Calculated properties

formula & symmetry & functional & calculated smallest direct gap [eV] & experimental value \\
\hline
rhombohedral germanium monoselenide & - & HSEsol & 0.628 & GeSe (Pnma): smallest direct gap = 1.15 eV (single crystal, room-temperature absorption) \\
Lu2CH2 & I-4m2 & LDA & 1.337 & - \\